Calculated properties

crystal  symmetry  case  theory  V/N [Å³/atom]  experiment
gamma-molybdenum monocarbide  -  (10-10)-plane biaxial strain: +1%  DFT-PBEsol  10  -
L12 Pt3Ga  Pm-3m  -  mBEEF  14  Pt3Ga (P4/mbm): volume = 14.76 Å³/atom (diffraction)